Relaxed structures from a DFT study of interstitial F in Sb2S3 (Pnma)

They can include metastable forms and reference structures, such as a clean host or a free molecule. Learned potentials proposed many of the starting structures, and made any amorphous part.

A periodic cell (FS72Sb48, charge +1), relaxed in r2SCAN+rVV10:
121
Lattice="0 11.4668 -11.2231 0 -11.4668 -11.2231 -11.522 0 -11.2231" pbc="T T T"
S -11.468 -0.531 -29.85
Sb -11.453 3.208 -29.671
Sb -9.486 -1.128 -28.178
Sb -11.319 -4.523 -27.446
S -11.455 1.436 -27.036
S -7.599 1.428 -27.019
S -11.251 -2.299 -26.387
S -7.496 -2.259 -26.428
Sb -9.534 2.51 -25.744
S -9.593 6.256 -25.599
S -9.348 -5.181 -25.534
S -9.532 0.477 -24.241
S -5.662 0.507 -24.238
Sb -5.565 -3.194 -23.987
Sb -9.234 -3.153 -23.945
S -11.432 -7.975 -23.463
S -11.448 3.401 -23.482
S -7.629 3.402 -23.497
S -11.143 -4.221 -22.838
S -7.843 7.17 -22.8
S -7.399 -4.338 -22.709
Sb -11.451 -10.248 -22.488
Sb -11.432 1.146 -22.508
Sb -7.599 1.16 -22.475
Sb -3.76 1.205 -22.506
Sb -9.511 -6.913 -21.715
Sb -9.533 4.524 -21.681
Sb -5.708 4.518 -21.71
S -9.643 10.064 -21.464
S -9.305 -1.487 -21.373
S -5.572 -1.431 -21.375
S -1.863 -1.403 -21.415
S -9.521 -9.167 -20.706
S -9.517 2.254 -20.72
S -5.696 2.256 -20.711
S -1.855 2.38 -20.741
Sb -11.226 -2.642 -20.154
Sb -11.484 8.933 -20.185
Sb -7.755 8.918 -20.206
Sb -7.437 -2.559 -20.062
Sb -3.701 -2.536 -20.118
S -11.441 -6.228 -19.97
S -3.795 5.261 -19.982
S -7.573 -6.267 -19.938
S -3.748 -6.267 -19.933
S -11.442 5.19 -19.936
S -7.628 5.21 -19.948
S -11.332 -0.561 -18.701
S -7.661 10.955 -18.69
S -3.707 -0.57 -18.529
S -7.477 -0.543 -18.548
Sb -7.603 -8.279 -18.416
Sb -11.435 3.174 -18.392
Sb -7.591 3.198 -18.42
Sb -3.765 3.234 -18.444
S -9.53 7.996 -17.852
S -5.732 8.126 -17.947
S -9.417 -3.452 -17.833
S -5.589 -3.484 -17.706
S -1.788 -3.492 -17.736
S -9.533 -7.176 -17.172
S -5.685 4.304 -17.163
S -1.851 4.313 -17.18
S -5.684 -7.182 -17.142
S -1.824 -7.169 -17.14
S -9.514 4.29 -17.143
Sb -9.458 -1.174 -16.871
Sb -1.783 -1.184 -16.808
Sb -5.718 10.366 -16.819
Sb -5.6 -1.213 -16.734
Sb -11.366 -4.56 -16.152
Sb -7.496 -4.58 -16.078
Sb -3.679 6.923 -16.113
Sb -7.555 6.848 -15.981
Sb -3.664 -4.593 -15.885
S -3.75 -10.011 -15.799
S -11.426 1.445 -15.807
S -7.596 1.438 -15.784
S -3.763 1.441 -15.802
S -11.47 -2.276 -15.21
S -3.753 9.238 -15.227
S -7.574 -2.33 -15.023
S -3.669 -2.305 -14.958
Sb -1.833 -8.914 -14.553
Sb -5.687 -8.923 -14.518
Sb -5.672 2.509 -14.502
Sb -1.842 2.519 -14.52
Sb -9.509 2.551 -14.533
S -1.849 6.294 -14.4
S -5.691 -5.278 -14.264
S -5.586 6.272 -14.335
S -1.795 -5.184 -14.143
Sb -1.394 -3.004 -13.057
S -1.826 -10.924 -13.019
S -9.539 0.536 -13.003
S -5.687 0.48 -12.989
S -1.845 0.492 -13.015
Sb -9.651 -3.171 -12.891
Sb -1.851 8.292 -12.822
Sb -5.817 -3.311 -12.663
S -3.768 -8 -12.274
S -7.589 3.419 -12.228
S -3.756 3.371 -12.219
S -0.002 7.167 -11.576
F -4.815 -4.562 -11.462
S -3.697 7.143 -11.537
Sb -3.775 1.117 -11.236
Sb -7.614 1.155 -11.239
S -2.667 -3.171 -10.876
Sb -1.837 -6.828 -10.495
Sb -5.676 4.51 -10.447
Sb -1.849 4.506 -10.442
S -5.808 -1.588 -10.167
S -1.597 -1.535 -10.207
S -5.673 2.241 -9.47
S -1.837 2.246 -9.462
Sb -4.048 -2.619 -8.515
S -3.77 -0.416 -7.45
Sb -3.753 3.192 -7.17
S -1.847 -3.403 -6.751
Sb -1.799 -1.139 -5.752

A periodic cell (FS72Sb48, atomic moments summing to 0.6 μB), relaxed in r2SCAN+rVV10 with forces of up to 0.12 eV/Å left:
121
Lattice="0 11.4668 -11.2231 0 -11.4668 -11.2231 -11.522 0 -11.2231" pbc="T T T"
S -11.515 -0.594 -29.779
Sb -11.51 3.132 -29.638
Sb -9.583 -1.206 -28.076
S -7.655 1.554 -26.91
S -11.513 -2.33 -26.321
S -7.645 -2.314 -26.319
F -11.516 2.691 -26.121
S -9.576 -5.223 -25.563
S -9.589 6.284 -25.543
Sb -9.426 2.854 -25.426
S -9.669 0.652 -24.286
S -5.743 0.537 -24.188
Sb -9.583 -3.19 -24.076
Sb -5.753 -3.195 -24.025
S -11.513 -8 -23.382
S -7.661 3.467 -23.441
S -11.51 3.566 -23.316
S -11.51 -4.254 -22.809
S -7.67 -4.285 -22.76
S -11.511 7.168 -22.775
S -7.677 7.185 -22.738
Sb -11.514 1.218 -22.524
Sb -3.788 1.181 -22.462
Sb -11.516 -10.255 -22.357
Sb -7.596 1.214 -22.403
Sb -9.65 -6.854 -21.617
Sb -5.62 4.603 -21.571
Sb -9.565 4.622 -21.538
S -1.894 -1.482 -21.384
S -9.586 -1.406 -21.423
S -5.76 -1.432 -21.394
S -9.609 9.985 -21.38
S -9.594 -9.162 -20.671
S -5.784 2.278 -20.716
S -1.908 2.306 -20.671
S -9.551 2.336 -20.628
Sb -11.51 -2.506 -20.168
Sb -7.687 -2.525 -20.156
Sb -11.512 8.785 -20.213
Sb -3.842 -2.535 -20.109
Sb -7.657 8.933 -20.105
S -11.509 -6.083 -19.972
S -7.684 -6.298 -19.846
S -3.887 -6.222 -19.843
S -11.511 5.22 -19.839
S -7.613 5.248 -19.837
S -3.816 5.169 -19.841
S -11.511 -0.5 -18.613
S -7.674 -0.509 -18.612
S -3.829 -0.503 -18.608
S -7.672 10.966 -18.606
Sb -11.51 3.13 -18.37
Sb -7.661 3.184 -18.389
Sb -7.696 -8.343 -18.196
Sb -3.803 3.117 -18.186
S -9.572 7.957 -17.851
S -1.935 -3.518 -17.847
S -9.606 -3.432 -17.843
S -5.759 -3.423 -17.847
S -5.742 8.043 -17.849
S -9.617 -7.193 -17.1
S -5.758 -7.17 -17.079
S -1.909 -7.217 -17.12
S -9.592 4.248 -17.118
S -5.742 4.296 -17.078
S -1.882 4.279 -17.101
Sb -9.596 -1.166 -16.855
Sb -5.768 -1.161 -16.862
Sb -1.924 -1.213 -16.851
Sb -5.735 10.304 -16.857
S -0.011 1.079 -16.835
Sb -3.843 -4.577 -16.087
Sb 0.001 -4.584 -16.119
Sb -11.513 -4.537 -16.105
Sb -7.672 -4.547 -16.071
Sb -7.674 6.892 -16.096
Sb -3.835 6.919 -16.069
S -3.799 -10.04 -15.754
S -11.513 1.43 -15.755
S -7.704 1.426 -15.754
S -3.843 1.557 -15.69
S -11.51 -2.28 -15.103
S -7.679 -2.276 -15.095
S -3.858 -2.316 -15.088
S -3.824 9.19 -15.093
Sb -5.681 -8.894 -14.488
Sb -1.902 -8.924 -14.494
Sb -9.602 2.54 -14.491
Sb -5.822 2.576 -14.492
S -5.779 -5.211 -14.311
S -1.927 -5.22 -14.338
S -5.73 6.255 -14.315
S -1.913 6.285 -14.321
Sb -2.069 2.859 -14.206
S -1.833 0.654 -13.066
S -1.895 -10.932 -12.959
S -9.611 0.532 -12.959
S -5.759 0.539 -12.968
Sb -9.574 -3.168 -12.78
Sb -5.751 -3.194 -12.796
Sb -1.92 -3.188 -12.847
Sb -1.928 8.299 -12.781
S -3.82 -8.015 -12.186
S -7.683 3.452 -12.189
S -3.841 3.47 -12.214
S -3.833 -4.283 -11.535
S -3.826 7.186 -11.52
Sb -7.718 1.181 -11.243
Sb -3.906 1.213 -11.186
Sb -1.848 -6.851 -10.391
Sb -5.876 4.6 -10.355
Sb -1.936 4.617 -10.319
S -5.741 -1.43 -10.168
S -1.914 -1.409 -10.201
S -5.721 2.276 -9.497
S -1.951 2.333 -9.406
Sb -3.815 -2.521 -8.925
S -3.823 -0.503 -7.389
Sb -3.838 3.185 -7.163
S -1.894 -3.431 -6.62
Sb -1.902 -1.163 -5.639

A periodic cell (FS72Sb48, charge +3), relaxed in r2SCAN+rVV10:
121
Lattice="0 11.4668 -11.2231 0 -11.4668 -11.2231 -11.522 0 -11.2231" pbc="T T T"
S -11.456 -0.539 -29.754
Sb -11.472 3.169 -29.595
F -9.614 -2.875 -28.698
Sb -9.607 -1.027 -27.937
Sb -11.52 -4.509 -27.1
S -11.489 1.471 -27.015
S -7.657 1.469 -27.022
S -11.483 -2.215 -26.243
S -7.704 -2.233 -26.219
Sb -9.579 2.588 -25.752
S -9.595 6.264 -25.54
S -9.61 -5.207 -25.375
S -9.576 0.509 -24.257
S -5.722 0.543 -24.274
Sb -9.595 -3.134 -23.907
Sb -5.715 -3.12 -23.878
S -11.492 -8.029 -23.504
S -7.655 3.433 -23.479
S -7.656 -4.244 -22.679
S -11.496 7.184 -22.732
S -7.694 7.175 -22.74
Sb -3.791 1.122 -22.607
Sb -7.733 1.146 -22.547
Sb -11.511 -10.26 -22.432
Sb -9.694 4.467 -21.925
Sb -9.544 -6.913 -21.748
Sb -5.471 4.528 -21.748
S -5.703 -1.457 -21.38
S -9.602 -1.43 -21.367
S -9.596 10.087 -21.415
S -1.827 -1.459 -21.327
S -9.586 -9.195 -20.774
S -9.655 2.244 -20.818
S -1.847 2.303 -20.719
S -5.81 2.375 -20.549
Sb -3.789 -2.557 -20.062
Sb -7.663 -2.531 -20.124
Sb -11.459 8.946 -20.119
Sb -7.732 8.952 -20.139
S -7.666 -6.28 -19.967
S -3.867 -6.302 -19.988
S -11.425 -6.252 -19.91
S -7.837 5.128 -19.913
S -3.715 5.212 -19.937
S -7.645 -0.502 -18.601
S -3.817 -0.514 -18.59
Sb -7.458 2.924 -18.485
S -9.056 5.964 -18.478
S -7.728 10.909 -18.534
Sb -7.681 -8.291 -18.421
Sb -3.722 3.144 -18.42
S -9.597 -3.409 -17.854
S -5.73 -3.428 -17.836
S -1.895 -3.424 -17.806
S -5.782 8.002 -17.776
S -5.715 4.223 -17.251
S -9.639 4.353 -17.348
S -5.772 -7.169 -17.181
S -1.971 -7.217 -17.232
S -9.563 -7.161 -17.143
S -1.857 4.303 -17.145
Sb -9.608 -1.153 -16.859
Sb -5.748 -1.156 -16.818
Sb -1.924 -1.154 -16.826
Sb -5.776 10.274 -16.816
Sb -3.851 -4.506 -16.167
Sb -11.497 -4.551 -16.056
Sb -7.691 -4.552 -16.069
Sb -3.798 6.94 -16.091
S -3.85 -10.01 -15.874
S -7.722 1.534 -15.859
S -3.841 1.45 -15.853
S -11.52 1.548 -15.824
Sb -7.572 6.907 -15.78
S -11.513 -2.271 -15.101
S -7.677 -2.281 -15.095
S -3.832 -2.292 -15.087
S -3.827 9.174 -15.063
Sb -1.925 -8.832 -14.716
Sb -5.754 -8.89 -14.592
Sb -5.767 2.554 -14.59
Sb -1.94 2.531 -14.548
S -5.772 -5.219 -14.353
Sb -9.617 2.555 -14.354
S -1.835 -5.198 -14.331
S -1.883 6.261 -14.315
S -5.73 6.263 -14.203
S -5.8 0.49 -13.106
S -1.947 0.469 -13.082
S -1.983 -10.862 -13.048
S -9.622 0.488 -13.033
Sb -9.589 -3.183 -12.774
Sb -5.783 -3.224 -12.831
Sb -1.886 8.276 -12.806
Sb -1.937 -3.168 -12.696
S -7.696 3.401 -12.294
S -3.87 3.372 -12.304
S -0.032 3.369 -12.304
S -3.856 -7.961 -12.164
S -3.857 -4.351 -11.56
S -0.018 -4.255 -11.456
S -3.796 7.183 -11.511
Sb -3.884 1.086 -11.382
Sb -7.666 1.143 -11.261
Sb -0.033 1.102 -11.264
Sb -2.024 4.52 -10.556
Sb -5.768 4.535 -10.479
Sb -1.747 -6.857 -10.381
S -1.972 -1.49 -10.16
S -5.835 -1.484 -10.119
S -1.955 2.236 -9.56
S -5.788 2.249 -9.548
Sb -0.009 -2.542 -8.883
S -0.115 5.155 -8.871
Sb -3.877 -2.566 -8.818
S -3.869 -0.532 -7.364
S -0.029 -0.505 -7.38
Sb -0.158 3.137 -7.445
Sb -3.904 3.136 -7.207
S -1.951 -3.435 -6.602
Sb -1.927 -1.158 -5.606

A periodic cell (FS72Sb48, charge +5), relaxed in r2SCAN+rVV10:
121
Lattice="0 11.4668 -11.2231 0 -11.4668 -11.2231 -11.522 0 -11.2231" pbc="T T T"
Sb -11.516 3.559 -29.977
S -11.138 -0.115 -29.91
F -9.638 -2.729 -28.869
Sb -9.46 -1.005 -27.884
S -7.52 1.517 -26.93
S -11.477 -2.232 -26.361
S -7.706 -2.233 -26.359
S -9.599 -5.194 -25.495
Sb -9.324 2.658 -25.501
S -9.62 6.211 -25.532
S -9.611 0.499 -24.311
S -5.576 0.545 -24.224
Sb -9.608 -3.145 -23.985
Sb -5.8 -3.13 -23.965
S -7.661 3.368 -23.62
S -11.511 3.404 -23.526
S -11.499 -7.935 -23.367
S -11.519 -4.255 -22.756
S -11.502 7.178 -22.785
S -7.654 7.216 -22.783
S -7.712 -4.275 -22.726
Sb -11.507 -10.279 -22.544
Sb -11.484 1.133 -22.528
Sb -3.825 1.157 -22.533
Sb -7.62 1.158 -22.441
Sb -9.558 -6.814 -21.712
Sb -9.607 4.536 -21.696
Sb -5.739 4.622 -21.594
S -5.743 -1.48 -21.439
S -9.593 -1.423 -21.421
S -1.85 -1.482 -21.33
S -9.649 10.063 -21.339
S -9.553 2.223 -20.814
S -5.809 2.269 -20.798
Sb -11.494 8.523 -20.638
S -1.793 2.514 -20.47
S -9.735 -8.964 -20.422
Sb -7.688 -2.58 -20.198
Sb -3.813 -2.594 -20.137
Sb -7.732 8.929 -20.114
S -11.504 -5.872 -20.005
S -11.497 5.11 -19.991
S -3.775 -6.257 -19.936
S -7.588 -6.215 -19.883
S -7.709 5.189 -19.935
S -3.943 5.248 -19.915
S -7.694 -0.538 -18.664
S -3.902 -0.566 -18.624
S -7.631 10.95 -18.544
Sb -7.674 -8.302 -18.427
Sb -11.489 3.105 -18.367
Sb -7.686 3.161 -18.387
Sb -3.835 3.198 -18.395
S -9.594 -3.484 -17.863
S -1.925 -3.508 -17.888
S -5.786 -3.486 -17.828
S -5.701 8.033 -17.825
S -0.635 1.267 -17.631
S -9.654 -7.306 -17.169
S -1.835 -7.19 -17.16
S -9.613 4.273 -17.161
S -1.915 4.284 -17.2
S -5.673 -7.203 -17.122
S -5.832 4.287 -17.104
Sb -5.818 -1.144 -16.987
Sb -9.608 -1.224 -16.883
Sb -5.708 10.33 -16.916
Sb -2.087 -1.38 -16.732
Sb -3.87 -4.615 -16.175
Sb -3.844 6.915 -16.165
Sb -11.51 -4.619 -16.091
Sb -7.666 -4.594 -16.105
Sb -0.013 -4.552 -15.997
Sb -7.68 6.902 -15.985
S -3.701 -10.049 -15.826
S -11.487 1.427 -15.83
S -7.753 1.401 -15.816
S -0.019 1.329 -15.699
S -3.952 1.485 -15.73
S -3.816 -2.31 -15.152
S -11.515 -2.344 -15.106
S -7.708 -2.36 -15.048
S -3.797 9.115 -15.028
Sb -5.571 -8.864 -14.594
Sb -1.846 -8.882 -14.605
Sb -9.605 2.571 -14.591
Sb -5.874 2.569 -14.576
S -5.708 -5.189 -14.355
S -1.831 -5.18 -14.379
S -5.88 6.291 -14.369
Sb -2.135 2.616 -14.295
S -1.89 6.211 -14.333
S -1.83 -10.913 -13.015
Sb -9.506 -3.162 -12.967
S -5.879 0.525 -12.976
S -1.944 0.487 -13.027
S -9.638 0.556 -12.999
Sb -2.027 8.301 -12.999
Sb -5.74 -3.2 -12.787
Sb -1.905 -3.137 -12.75
S -3.832 3.37 -12.33
S -3.722 -7.989 -12.147
S -7.757 3.47 -12.11
S -3.781 -4.319 -11.568
S -3.895 7.177 -11.641
Sb -7.631 1.148 -11.291
Sb -3.807 1.152 -11.195
Sb -1.935 -6.829 -10.544
Sb -1.895 4.523 -10.502
Sb -5.774 4.606 -10.363
S -1.945 -1.452 -10.204
S -5.833 -1.5 -10.127
S -1.92 2.238 -9.56
S -5.706 2.292 -9.489
Sb -3.845 -2.575 -8.874
Sb 0 -2.513 -8.938
S -3.807 -0.516 -7.419
S -0.002 -0.521 -7.383
Sb -3.792 3.176 -7.199
S -1.931 -3.473 -6.626
Sb -1.894 -1.195 -5.651

A periodic cell (FS36Sb24, charge -1), relaxed in r2SCAN+rVV10 with forces of up to 0.20 eV/Å left:
61
Lattice="0 0 -11.2231 0 -11.4668 0 -11.522 0 0" pbc="T T T"
Sb -3.865 -10.254 -11.204
Sb -7.692 -10.249 -11.212
Sb -9.603 -6.94 -10.473
Sb -1.906 -6.948 -10.472
Sb -5.755 -6.734 -10.264
S -9.641 -1.421 -10.206
S -5.792 -1.397 -10.18
S -1.919 -1.448 -10.239
S -9.614 -9.193 -9.469
S -1.913 -9.207 -9.466
F -5.705 -4.278 -9.481
S -5.76 -9.109 -9.438
Sb -4.019 -2.868 -9.176
Sb -7.675 -2.632 -9.023
Sb -0.043 -2.547 -9.031
S -11.521 -6.274 -8.7
S -7.731 -6.278 -8.644
S -3.768 -6.309 -8.635
S -7.693 -0.562 -7.437
S -3.846 -0.599 -7.431
S -0.014 -0.556 -7.414
Sb -11.502 -8.284 -7.163
Sb -7.667 -8.338 -7.15
Sb -3.821 -8.368 -7.132
S -9.579 -3.476 -6.597
S -1.919 -3.479 -6.588
S -5.763 -3.436 -6.603
S -9.579 -7.196 -5.902
S -5.738 -7.212 -5.924
S -1.9 -7.207 -5.9
Sb -5.732 -1.127 -5.762
Sb -9.627 -1.19 -5.683
Sb -1.992 -1.166 -5.718
Sb -7.682 -4.542 -4.859
Sb -3.806 -4.527 -4.863
Sb -0.01 -4.549 -4.881
S -7.707 -10.021 -4.536
S -3.863 -10.01 -4.522
S -0.02 -10.043 -4.531
S -11.509 -2.288 -3.907
S -3.847 -2.273 -3.869
S -7.676 -2.311 -3.815
Sb -9.627 -8.93 -3.267
Sb -5.791 -8.915 -3.258
Sb -1.932 -8.915 -3.256
S -9.6 -5.216 -3.111
S -5.738 -5.212 -3.08
S -1.91 -5.173 -3.099
S -9.594 -10.955 -1.753
S -5.772 -10.932 -1.751
S -1.942 -10.945 -1.752
Sb -9.613 -3.169 -1.655
Sb -5.798 -3.158 -1.683
Sb -1.846 -3.117 -1.592
S -11.521 -8.046 -0.991
S -7.693 -8.008 -0.993
S -3.831 -8.016 -0.999
S -7.718 -4.223 -0.353
S -11.502 -4.301 -0.332
S -3.754 -4.222 -0.347
Sb -0.021 -10.335 -0.009

A periodic cell (FS72Sb48, charge -1), relaxed in r2SCAN+rVV10:
121
Lattice="0 11.4668 -11.2231 0 -11.4668 -11.2231 -11.522 0 -11.2231" pbc="T T T"
S -11.518 -0.515 -29.85
Sb -11.494 3.186 -29.648
Sb -9.52 -1.174 -28.126
Sb -11.51 -4.553 -27.316
S -11.509 1.446 -27.014
S -7.676 1.461 -26.99
S -11.497 -2.282 -26.348
S -7.7 -2.306 -26.323
Sb -9.59 2.55 -25.716
S -9.6 -5.229 -25.583
S -9.606 6.248 -25.564
S -9.59 0.519 -24.218
S -5.764 0.543 -24.205
Sb -9.554 -3.193 -24.1
Sb -5.762 -3.21 -24.09
S -11.51 -8.029 -23.465
S -11.52 3.432 -23.456
S -7.707 3.464 -23.462
S -11.49 -4.281 -22.792
S -7.668 -4.294 -22.802
S -7.754 7.259 -22.797
Sb -11.516 -10.308 -22.493
Sb -7.68 1.219 -22.457
Sb -3.847 1.214 -22.466
Sb -9.585 -6.898 -21.684
Sb -9.605 4.535 -21.748
Sb -5.756 4.737 -21.515
S -9.585 -1.424 -21.439
S -5.763 -1.428 -21.408
S -1.931 -1.424 -21.416
S -9.638 10.063 -21.43
S -9.575 -9.177 -20.733
S -9.618 2.293 -20.714
S -1.886 2.276 -20.724
S -5.755 2.365 -20.689
F -5.69 7.211 -20.711
Sb -7.663 8.844 -20.289
Sb -7.679 -2.516 -20.152
Sb -11.518 8.947 -20.18
Sb -3.844 -2.525 -20.147
S -11.501 -6.266 -19.954
S -7.667 -6.262 -19.941
S -3.84 -6.269 -19.94
S -7.729 5.202 -19.902
S -3.766 5.173 -19.9
S -7.668 10.931 -18.68
S -7.704 -0.514 -18.62
S -3.838 -0.512 -18.618
Sb -7.667 -8.282 -18.401
Sb -7.684 3.133 -18.434
Sb -3.826 3.12 -18.405
S -5.768 -3.423 -17.858
S -9.602 8.022 -17.862
S -5.768 8.055 -17.854
S -9.583 -3.455 -17.822
S -1.932 -3.431 -17.84
S -9.58 -7.172 -17.155
S -9.608 4.272 -17.173
S -5.753 4.254 -17.197
S -1.898 4.267 -17.169
S -5.755 -7.171 -17.145
S -1.929 -7.172 -17.146
Sb -5.707 10.372 -17.001
Sb -9.684 -1.176 -16.882
Sb -5.764 -1.166 -16.883
Sb -1.874 -1.16 -16.879
Sb -3.849 6.943 -16.161
Sb -7.728 -4.556 -16.077
Sb -3.823 -4.541 -16.053
Sb -7.664 6.926 -16.136
S -3.841 -9.998 -15.758
S -7.683 1.448 -15.807
S -3.826 1.455 -15.801
S -7.669 -2.302 -15.057
S -3.856 -2.273 -15.08
S -3.839 9.181 -15.132
Sb -9.613 2.546 -14.563
Sb -5.76 -8.909 -14.497
Sb -1.924 -8.912 -14.493
Sb -5.761 2.55 -14.529
Sb -1.899 2.556 -14.549
S -5.763 6.247 -14.373
S -1.942 6.25 -14.373
S -5.748 -5.222 -14.298
S -1.914 -5.17 -14.32
S -1.924 -10.946 -12.995
S -9.595 0.527 -13.03
S -5.756 0.518 -13.036
S -1.913 0.534 -13.024
Sb -9.681 -3.167 -12.874
Sb -5.825 -3.155 -12.903
Sb -1.949 8.261 -12.861
Sb -1.835 -3.091 -12.81
S -3.808 -8.01 -12.25
S -7.671 3.446 -12.255
S -3.845 3.435 -12.247
S -3.766 -4.216 -11.591
S -3.85 7.171 -11.57
S -0.037 7.172 -11.573
Sb -0.019 1.143 -11.26
Sb -7.688 1.184 -11.279
Sb -3.841 1.173 -11.257
Sb -1.895 -6.945 -10.526
Sb -5.746 4.561 -10.481
Sb -1.914 4.565 -10.467
S -1.879 -1.454 -10.26
S -5.766 -1.389 -10.201
S -5.754 2.291 -9.507
S -1.935 2.284 -9.506
Sb -4.01 -2.899 -9.239
Sb -0.022 -2.539 -9.04
S -0.018 5.204 -8.728
S -3.841 -0.573 -7.457
S -0.009 -0.537 -7.433
Sb -3.84 3.175 -7.174
Sb -0.011 3.189 -7.198
S -1.911 -3.463 -6.626
Sb -2.013 -1.143 -5.755
Sb -0.049 -4.547 -4.911
S -0.005 1.437 -4.569
S -0.006 -2.304 -3.893

A periodic cell (FS36Sb24, charge -1), relaxed in r2SCAN+rVV10:
61
Lattice="0 0 -11.2231 0 -11.4668 0 -11.522 0 0" pbc="T T T"
Sb -9.647 -6.922 -10.359
Sb -5.733 -6.919 -10.362
Sb -1.918 -6.855 -10.322
S -9.627 -1.469 -10.196
S -5.785 -1.47 -10.187
S -1.945 -1.481 -10.171
S -1.943 -9.19 -9.551
S -9.628 -9.229 -9.504
S -5.762 -9.23 -9.514
Sb -0.016 -2.628 -8.961
Sb -7.704 -2.573 -8.945
Sb -3.866 -2.625 -8.95
S -7.689 -6.276 -8.678
S -3.845 -6.316 -8.662
S -0.02 -6.326 -8.668
S -11.487 -0.584 -7.447
S -7.693 -0.559 -7.41
S -3.893 -0.577 -7.444
Sb -7.673 -8.269 -7.03
Sb -3.739 -8.496 -6.92
Sb -0.092 -8.543 -6.881
F -1.917 -9.927 -6.651
S -9.596 -3.471 -6.621
S -5.769 -3.466 -6.626
S -1.918 -3.406 -6.648
S -9.574 -7.151 -5.868
S -5.758 -7.143 -5.874
S -1.901 -7.103 -5.904
Sb -1.927 -1.068 -5.776
Sb -9.597 -1.2 -5.645
Sb -5.774 -1.196 -5.647
Sb -7.691 -4.589 -4.863
Sb -3.853 -4.522 -4.877
Sb -0.004 -4.524 -4.886
S -7.711 -10.019 -4.568
S -11.489 -9.951 -4.527
S -3.917 -9.946 -4.534
S -7.688 -2.298 -3.897
S -3.85 -2.266 -3.898
S -0.003 -2.27 -3.895
Sb -9.566 -8.881 -3.228
Sb -5.828 -8.886 -3.224
Sb -1.95 -8.884 -3.138
S -9.607 -5.184 -3.116
S -5.747 -5.184 -3.115
S -1.918 -5.179 -3.119
S -9.616 -10.956 -1.796
S -5.789 -10.959 -1.797
S -1.932 -10.973 -1.81
Sb -9.579 -3.162 -1.603
Sb -5.749 -3.165 -1.597
Sb -1.907 -3.168 -1.614
S -3.86 -8.055 -1.079
S -0.016 -8.045 -1.062
S -7.693 -8.044 -1.001
S -11.499 -4.274 -0.353
S -7.659 -4.291 -0.343
S -3.824 -4.277 -0.348
Sb -7.706 -10.292 -0.012
Sb -3.87 -10.279 -0.007
Sb -0.01 -10.273 -0.004

A periodic cell (FS72Sb48, charge -1), relaxed in r2SCAN+rVV10:
121
Lattice="0 11.4668 -11.2231 0 -11.4668 -11.2231 -11.522 0 -11.2231" pbc="T T T"
S -11.468 -0.546 -29.839
Sb -9.588 -1.192 -28.024
S -7.668 1.455 -26.962
S -11.464 1.525 -26.936
S -11.511 -2.274 -26.293
S -7.676 -2.297 -26.289
Sb -9.524 2.603 -25.664
S -9.613 -5.21 -25.53
S -9.599 6.262 -25.502
S -9.608 0.539 -24.191
S -5.764 0.5 -24.181
Sb -9.618 -3.183 -24.019
Sb -5.78 -3.188 -23.978
S -11.506 -8.04 -23.439
S -7.665 3.432 -23.406
S -7.698 -4.294 -22.738
S -11.516 7.187 -22.726
S -7.671 7.173 -22.738
Sb -11.492 1.189 -22.447
Sb -7.635 1.173 -22.416
Sb -3.817 1.191 -22.4
Sb -9.708 -6.904 -21.583
Sb -9.535 4.565 -21.636
Sb -5.656 4.558 -21.592
S -5.772 -1.46 -21.36
S -9.615 -1.441 -21.37
S -9.584 10.008 -21.359
S -1.918 -1.469 -21.335
S -9.604 -9.207 -20.685
S -9.611 2.29 -20.688
S -5.755 2.261 -20.683
S -1.924 2.288 -20.72
Sb -3.847 -2.592 -20.109
Sb -7.693 -2.545 -20.105
Sb -11.507 8.874 -20.112
Sb -7.66 8.922 -20.106
S -7.711 -6.265 -19.884
S -3.863 -6.245 -19.896
S -11.506 5.222 -19.9
S -7.656 5.2 -19.892
S -3.817 5.135 -19.849
S -7.694 -0.527 -18.579
S -3.894 -0.543 -18.615
S -7.667 10.937 -18.575
Sb -11.517 3.207 -18.373
Sb -7.715 -8.263 -18.296
Sb -7.647 3.201 -18.311
Sb -0.109 2.924 -18.091
Sb -3.742 2.959 -18.124
S -9.615 -3.442 -17.8
S -5.783 -3.445 -17.811
S -1.92 -3.384 -17.841
F -1.909 1.529 -17.831
S -9.579 8.018 -17.811
S -5.746 8.025 -17.796
S -9.586 -7.169 -17.059
S -5.763 -7.159 -17.1
S -1.92 -7.164 -17.117
S -9.596 4.308 -17.109
S -5.774 4.298 -17.073
S -1.921 4.352 -17.09
Sb -1.92 -1.046 -16.962
Sb -9.605 -1.165 -16.831
Sb -5.772 -1.19 -16.801
Sb -5.753 10.301 -16.826
Sb -3.838 -4.526 -16.062
Sb -0.005 -4.526 -16.059
Sb -11.515 -4.554 -16.033
Sb -7.688 -4.58 -16.048
Sb -7.676 6.892 -16.04
Sb -3.847 6.913 -16.036
S -3.834 -10.02 -15.736
S -7.701 1.453 -15.742
S -3.902 1.526 -15.717
S -7.685 -2.301 -15.07
S -3.853 -2.273 -15.071
S -3.839 9.176 -15.052
Sb -5.731 -8.93 -14.432
Sb -1.923 -8.934 -14.44
Sb -9.634 2.538 -14.437
Sb -5.844 2.597 -14.443
Sb -1.935 2.589 -14.37
S -5.751 -5.215 -14.309
S -1.922 -5.198 -14.317
S -5.759 6.258 -14.279
S -1.918 6.258 -14.272
S -1.919 -10.962 -12.958
S -9.601 0.505 -12.958
S -5.757 0.535 -12.97
S -1.92 0.513 -12.995
Sb -9.589 -3.183 -12.757
Sb -5.755 -3.189 -12.797
Sb -1.927 -3.182 -12.799
Sb -1.925 8.286 -12.768
S -3.861 -8.047 -12.223
S -7.697 3.435 -12.183
S -3.828 3.447 -12.222
S -0.018 3.451 -12.218
S -3.839 -4.282 -11.535
S -0.008 -4.278 -11.537
S -3.846 7.182 -11.503
Sb -0.024 -10.274 -11.176
Sb -7.734 1.179 -11.19
Sb -3.883 1.186 -11.225
Sb -5.833 4.565 -10.407
Sb -1.923 4.573 -10.402
Sb -1.912 -6.843 -10.308
S -1.92 -1.445 -10.152
S -5.743 -1.441 -10.147
S -5.752 2.289 -9.465
S -1.923 2.312 -9.432
Sb -3.831 -2.556 -8.893
Sb -0.003 -2.559 -8.897
S -0.026 -6.335 -8.629
S -3.834 -0.532 -7.358
S -0.008 -0.534 -7.361
Sb -3.843 3.207 -7.147
S -1.919 -3.439 -6.572
Sb -1.918 -1.168 -5.596
S -0.006 1.45 -4.517
S 0 -2.289 -3.83
